First-principles data

We ran HSE on rhombohedral Au3H3La3P2Sb in R3 and found that its volume is 19 Å³/atom. We ran r2SCAN+D3(BJ) on monoclinic GePbS6Se2Zr2 in Cm (at 6 GPa) and found that its volume is 20 Å³/atom. We ran r²SCAN on tetragonal Ge2Mo5Ti in P-4m2 and found that its volume is 15 Å³/atom. We ran LDA on perovskite F3KZn (at 10 GPa) and found that its volume is 11 Å³/atom. As measured, F3KZn (Pm-3m) at ambient pressure has a volume of 13.29 Å³/atom (diffraction). We ran HSE on NTi and found that its volume is 9 Å³/atom. Experiment gives it a volume of 9.49 Å³/atom (diffraction). We ran PET-OMat-S (machine-learned potential) on Na2Ga2OSe3 in C2 (+0.5% uniaxial strain along [010]) and found that its volume is 23 Å³/atom. When orthorhombic ordered Cs0.5Rb0.5Li2Bi in Pmm2 is calculated with GGA-PBEsol, the volume is 31 Å³/atom. We ran r²SCAN on tetragonal AlGeRe in P4/nmm and found that its volume is 14 Å³/atom.